Calculated properties

[PBE+D4] CdZnO2 (P3m1): elastic constant C44 = 16.11 GPa, Poisson's ratio (Hill) = 0.403, vL (polycrystal) = 4.755 km s⁻¹, transverse sound velocity vt of the polycrystalline aggregate = 1.921 km s⁻¹, Debye temperature from elastic wave velocities = 266.8 K
[PET-OMat-S (machine-learned potential)] In2BSb3 (P-3m1, #164): elastic constant C44 = 6.91 GPa, Poisson's ratio (Hill) = 0.372, vL (polycrystal) = 2.871 km s⁻¹, transverse sound velocity vt of the polycrystalline aggregate = 1.296 km s⁻¹, Debye temperature from elastic wave velocities = 148.5 K
[MACE-MPA-0 (machine-learned potential)] WMo7N8 (P3m1, #156): elastic constant C44 = 198.9 GPa, Poisson's ratio (Hill) = 0.274, vL (polycrystal) = 7.905 km s⁻¹, transverse sound velocity vt of the polycrystalline aggregate = 4.410 km s⁻¹, Debye temperature from elastic wave velocities = 679.9 K
[MACE-MPA-0 (machine-learned potential)] YSi2TaO8 (I-4, #82): elastic constant C44 = 65.93 GPa, Poisson's ratio (Hill) = 0.308, vL (polycrystal) = 7.243 km s⁻¹, transverse sound velocity vt of the polycrystalline aggregate = 3.812 km s⁻¹, Debye temperature from elastic wave velocities = 583.5 K
[SevenNet-0 (machine-learned potential)] magnesium titanate (R-3c, #167): elastic constant C44 = 87.16 GPa, Poisson's ratio (Hill) = 0.300, vL (polycrystal) = 8.998 km s⁻¹, transverse sound velocity vt of the polycrystalline aggregate = 4.808 km s⁻¹, Debye temperature from elastic wave velocities = 729.8 K [observed: MgTiO3 (R-3): Debye temperature 687 K (from elastic constants, from the density and sound velocities measured by Liebermann); MgTiO3 (ilmenite structure, R-3): longitudinal speed of sound 8.38 km/s (polycrystal), transverse speed of sound 4.49 km/s (polycrystal)]
[SevenNet-0 (machine-learned potential)] Ba2ZrTaO6 (P4/mmm): elastic constant C44 = 63.19 GPa, Poisson's ratio (Hill) = 0.289, vL (polycrystal) = 5.964 km s⁻¹, transverse sound velocity vt of the polycrystalline aggregate = 3.246 km s⁻¹, Debye temperature from elastic wave velocities = 439.1 K
[LDA] Sn2PbSi5 (P-42m, #111) (remark: doubtful: differences from other cells or methods may come from unequal k-meshes, smearings or other settings): elastic constant C44 = 55.49 GPa
[PET-OMAD-S+D3(BJ) (machine-learned potential)] YSc2InN4 (I-4m2, #119): elastic constant C44 = 127.0 GPa, Poisson's ratio (Hill) = 0.225, vL (polycrystal) = 7.671 km s⁻¹, transverse sound velocity vt of the polycrystalline aggregate = 4.571 km s⁻¹, Debye temperature from elastic wave velocities = 657.2 K
[MACE-MPA-0 (machine-learned potential)] Pd6GeSi2 (P-62m): elastic constant C44 = 83.12 GPa, Poisson's ratio (Hill) = 0.382, vL (polycrystal) = 4.836 km s⁻¹, transverse sound velocity vt of the polycrystalline aggregate = 2.115 km s⁻¹, Debye temperature from elastic wave velocities = 289.4 K
[GGA-PBEsol] In2PAs (P-4m2, #115): elastic constant C44 = 38.26 GPa, Poisson's ratio (Hill) = 0.291, theoretical Vickers hardness (Hv, empirical model) = 4.355 GPa, vL (polycrystal) = 4.339 km s⁻¹, transverse sound velocity vt of the polycrystalline aggregate = 2.355 km s⁻¹, Debye temperature from elastic wave velocities = 261.4 K
[MACE-MPA-0 (machine-learned potential)] BaAl2TiO6 (P4/mmm): elastic constant C44 = 64.66 GPa, Poisson's ratio (Hill) = 0.295, vL (polycrystal) = 7.312 km s⁻¹, transverse sound velocity vt of the polycrystalline aggregate = 3.940 km s⁻¹, Debye temperature from elastic wave velocities = 595.1 K
[SevenNet-l3i5+D3(BJ) (machine-learned potential)] Ge2S3Se (P3m1, #156): elastic constant C44 = 6.89 GPa
[PET-MAD-S 1.6 (machine-learned potential)] In2Al4NAs5 (P3m1, #156): elastic constant C44 = 30.26 GPa
[GGA-PBE] rock-salt cadmium telluride (Fm-3m, #225): elastic constant C44 = 14.39 GPa, Poisson's ratio (Hill) = 0.326, vL (polycrystal) = 3.212 km s⁻¹, transverse sound velocity vt of the polycrystalline aggregate = 1.632 km s⁻¹, Debye temperature from elastic wave velocities = 177.7 K [observed: CdTe (F-43m): longitudinal speed of sound 3.08 km/s; CdTe (sphalerite, F-43m): Debye temperature 163 K (0 K); CdTe (zincblende, F-43m): Poisson's ratio 0.41, transverse speed of sound 1.7 km/s (300 K)]
[PET-OMat-S (machine-learned potential)] La2VAlO6 (P4/mmm, #123): elastic constant C44 = 83.78 GPa, Poisson's ratio (Hill) = 0.281, vL (polycrystal) = 6.768 km s⁻¹, transverse sound velocity vt of the polycrystalline aggregate = 3.735 km s⁻¹, Debye temperature from elastic wave velocities = 544.9 K
[PET-OMat-S (machine-learned potential)] Sc6BSnSi (P-6, #174): elastic constant C44 = 58.92 GPa
[PET-MAD-S 1.6 (machine-learned potential)] Sn3Si5 (R3m, #160): elastic constant C44 = 31.41 GPa
[LDA] Au (Fm-3m): elastic constant C44 = 37.77 GPa, Poisson's ratio (Hill) = 0.438, vL (polycrystal) = 3.416 km s⁻¹, transverse sound velocity vt of the polycrystalline aggregate = 1.135 km s⁻¹, Debye temperature from elastic wave velocities = 150.5 K [observed: C44 41.5 GPa (single crystal), Poisson's ratio 0.42, longitudinal speed of sound 3240 m/s, or 3.24 km/s (293 K, hard drawn), transverse speed of sound 1200 m/s, or 1.2 km/s (293 K, hard-drawn), Debye temperature 178 K (fcc, 298 K, calorimetric)]
[PET-OMat-S (machine-learned potential)] hcp Cu (P63/mmc): elastic constant C44 = 40.97 GPa, Poisson's ratio (Hill) = 0.349, vL (polycrystal) = 4.810 km s⁻¹, transverse sound velocity vt of the polycrystalline aggregate = 2.319 km s⁻¹, Debye temperature from elastic wave velocities = 340.8 K [observed: Cu (Fm-3m): Poisson's ratio 0.33 (polycrystal, cast), longitudinal speed of sound 4.7 km/s (polycrystal, 293 K), transverse speed of sound 2.33 km/s (polycrystal), Debye temperature 345 K (0 K, from elastic constants)]
[MACE-MPA-0 (machine-learned potential)] TeMoO6 (P4/mmm, #123): elastic constant C44 = 63.66 GPa
[Stillinger-Weber (force field)] Zn5HgS6 (P3m1, #156): elastic constant C44 = 20.74 GPa, Poisson's ratio (Hill) = 0.367, vL (polycrystal) = 4.735 km s⁻¹, transverse sound velocity vt of the polycrystalline aggregate = 2.171 km s⁻¹, Debye temperature from elastic wave velocities = 265.6 K
[SevenNet-0+D3(BJ) (machine-learned potential)] scandium aluminate (R3c, #161): elastic constant C44 = 101.3 GPa, Poisson's ratio (Hill) = 0.283, vL (polycrystal) = 8.920 km s⁻¹, transverse sound velocity vt of the polycrystalline aggregate = 4.909 km s⁻¹, Debye temperature from elastic wave velocities = 760.1 K [observed: ScAlO3 (perovskite, Pnma): longitudinal speed of sound 10.08 km/s (isotropic aggregate), transverse speed of sound 5.72 km/s (isotropic aggregate value)]
[PET-OMat-S (machine-learned potential)] ZrMoN2 (P-6m2, #187): elastic constant C44 = 119.3 GPa, Poisson's ratio (Hill) = 0.308, vL (polycrystal) = 7.176 km s⁻¹, transverse sound velocity vt of the polycrystalline aggregate = 3.778 km s⁻¹, Debye temperature from elastic wave velocities = 566.5 K
[PET-MAD-S 1.6 (machine-learned potential)] CuH2 (P42/mnm): elastic constant C44 = 16.82 GPa, Poisson's ratio (Hill) = 0.354, vL (polycrystal) = 5.183 km s⁻¹, transverse sound velocity vt of the polycrystalline aggregate = 2.465 km s⁻¹, Debye temperature from elastic wave velocities = 430.5 K